First-principles data

the (112) ε-TiH₂ surface was studied in r2SCAN+rVV10, where its surface formation energy equals 1.9 J/m². CsCu2I3 [Cmcm] was studied in r2SCAN+rVV10, where its atomic volume equals 34 Å3/atom. In the lab, it shows a volume of 34.94 Å³/atom (diffraction). Within r2SCAN+rVV10, Ir₄Cd₂B₃ [P3̄m1, No. 164] is found to have an atomic volume of 14 Å3/atom. K₂CdSiO₄ [Pc, No. 7] was studied in DFT (r2SCAN), where its atomic volume equals 16 Å3/atom. the (101̄1) CaRu₃Rh₃P₄ surface [P6̄m2, No. 187] was studied in PET-MAD, where its ETS for N₂ dissociation (relaxed and evaluated with an ML potential) equals 1.93 eV, its MLIP molecular adsorption energy of N₂ (MLIP-relaxed structures) equals -1.51 eV and its dissociative adsorption energy of N₂ with fragments on neighboring sites, relaxed and evaluated with a machine-learned potential equals 0.72 eV. −0.4% strained Ru(0001) with a surface layer of Pt and a subsurface layer of Rh was studied in RPBE with the computational hydrogen electrode, where its ORR overpotential equals 0.535 V and its η(HER) equals 0.13 V. CsSbF₆ [R3̄, No. 148] was studied in hybrid DFT (HSE06), where its calculated minimum direct band gap equals 8.00 eV and its calculated E_gap with SO coupling equals 7.79 eV. Within DFT (r2SCAN), ThMn₂Ge₂ [I4/mmm, No. 139] is found to have a ΔEf of -0.6 eV per atom. PbHfO₃ [I4/m, No. 87] was studied in hybrid DFT (HSE06), where its calculated band-gap energy equals 3.4 eV. In experiments on PbHfO3 (perovskite, Pbam), the band gap is 3.4 eV (optical measurement). Within VASP (PBE), Hg incorporated into Al₁₈Ga₁₈N₃₆ is found to have a level position in the gap, Et − E_VBM of 0.6697 eV, an activation energy for hole capture of 0.505 eV and a radiative electron capture coefficient of 1.02 10⁻¹³ cm³/s. Li₃AgCl₄ [R3m, No. 160] was studied in DFT (r2SCAN), where its net magnetic moment μ equals 0.0 μB/atom. CaYAlO₄ [I4mm, No. 107] was studied in DFT (r2SCAN) (remark: without LO-TO splitting), where its highest optical phonon frequency at Γ equals 810 cm⁻¹. α-quartz SiO2 [P3221] was studied in r2SCAN+rVV10, where its net magnetic moment μ equals 0.0 μB/atom. Within DFT (r2SCAN), BaSrCaF₆ [P3m1, No. 156] is found to have a ΔEf of -4.2 eV per atom. Within DFT (r2SCAN), BaOs₂Si₂ [I4/mmm, No. 139] is found to have a theoretical density of 9.30 g/cc, a crystal binding energy relative to isolated atoms of 5.99 eV per atom and an electronic density of states at the Fermi level N(EF) of 0.39 per eV per atom. KPbF₃ [R3c, No. 161] was studied in hybrid DFT (HSE06), where its calculated band-gap energy equals 5.3 eV.